First-principles data

barium tin germanide BaSn$_2$Ge$_2$ in I4/mmm by HSE06 => volume 28.6 Å^3/atom
h-BN in P6$_3$/mmc, under uniaxial strain of +0.75% in the [1$\bar{1}$00] direction by TASK => calculated minimum direct band gap 6.265 eV [measured: BN (hexagonal (h-BN), P63/mmc): smallest direct gap = 6.4 eV (film, 300 K, photocurrent spectroscopy)]
rubidium tin hydride RbSnH$_2$ in C2 by BEEF-vdW => formation energy -0.10 eV per atom
Ti-Au-Ag compound TiAu$_4$Ag in C2/m, cell parameters taken from HfAu$_4$Ag by PBEsol+DMFT => maximum long-time d-shell magnetic moment in the paramagnetic phase 0.384 Bohr magnetons, largest instantaneous d-electron local moment 1.674 Bohr magnetons, quasiparticle mass enhancement 1.226
ordered Zr$_{0.25}$Ti$_{0.75}$N in Pmmm by MS-PBEl (remark: doubtful: it includes the strain energy of another functional's geometry) => formation energy -1.63 eV per atom
ordered ZrMoAl$_{0.75}$Ga$_{0.25}$ in Amm2, -1.2% equibiaxial strain in (001) by LDA => DOS within ~0.4 eV of E$_F$ 0.552 states/eV per atom
MgAg2SnTe4 in I-4, -2.4% uniaxial strain along [100] by PBEsol (remark: without LO-TO splitting) => maximum zone-center phonon frequency (no LO-TO splitting) 249 cm⁻¹
Ca-Hf-Pt compound CaHfPt$_2$ in P4/mmm by PBEsol => Debye temperature derived from elastic moduli 224.1 K
B19 AuCd in Pmma by LDA => DOS within ~0.4 eV of E$_F$ 0.287 states/eV per atom
Rh-Al compound Rh$_7$Al in Fm$\bar{3}$m by PET-MAD-S 1.6 (machine-learned potential) => lowest zone-center optical phonon frequency (negative if imaginary) 103.1 cm⁻¹
barium scandium zirconium oxide Ba$_3$Sc$_2$ZrO$_9$ in P$\bar{3}$m1, +3% equibiaxial strain in (11$\bar{2}$0) by rMS-RPBEl => DOS within ~0.4 eV of E$_F$ 0.794 states/eV per atom
magnesium cadmium oxide Mg$_2$CdO$_3$ in P4/nmm by HSE06+BSE => 589 nm refractive index with excitonic contributions included 2.062
ordered Hg$_{0.375}$Zn$_{0.625}$S$_{0.625}$Se$_{0.375}$ in P3m1, +2.4% equibiaxial strain in (0001) by Stillinger-Weber (force field) => volume 23.3 Å^3/atom
Cd$_4$SeO$_3$ in P$\bar{4}$3m by PBEsol => bulk modulus B$_0$ 87 GPa
Mg$_2$PN$_3$ in Cmc2$_1$ by evGW@r²SCAN => calculated band gap 6.03 eV [measured: band gap = 5.0 eV (powder, diffuse reflectance)]
strontium cadmium antimonide Sr$_2$CdSb$_2$ in Cmc2$_1$ by r2SCAN => volume 34.1 Å^3/atom
Ta2P3 in P-6m2 by MACE-MPA-0 (machine-learned potential) => volume 16.5 Å^3/atom
ordered BeS$_{0.2}$Te$_{0.8}$ in R3m, +2% biaxial strain parallel to (10$\bar{1}$0), zero out-of-plane strain by r2SCAN (remark: without LO-TO splitting) => maximum zone-center phonon frequency (no LO-TO splitting) 558 cm⁻¹
Tl2BaSn2Te4 in C2/m, +1.5% uniaxial strain along [010] by PBEsol => lowest zone-center optical phonon frequency (negative if imaginary) 21.92 cm⁻¹
Cd$_4$Mg$_3$Se$_2$Te$_5$ in R3m by r²SCAN+SOC => calculated band gap 0.86 eV
hexagonal perovskite Ba$_5$Ta$_4$O$_{15}$ by r2SCAN => lowest zone-center optical phonon frequency (negative if imaginary) 66.38 cm⁻¹
Be$_4$Se$_3$O in P$\bar{4}$3m, under uniaxial strain of +1% in the [110] direction by PBEsol => volume 14.0 Å^3/atom
La-Cu-Al compound LaCuAl$_3$ in I4mm by r2SCAN => ρλ product along [001] 24.99 10⁻¹⁶ Ω m²
orthorhombic ZnSiN$_2$ in Pna2$_1$ by PBEsol => formation energy -0.90 eV per atom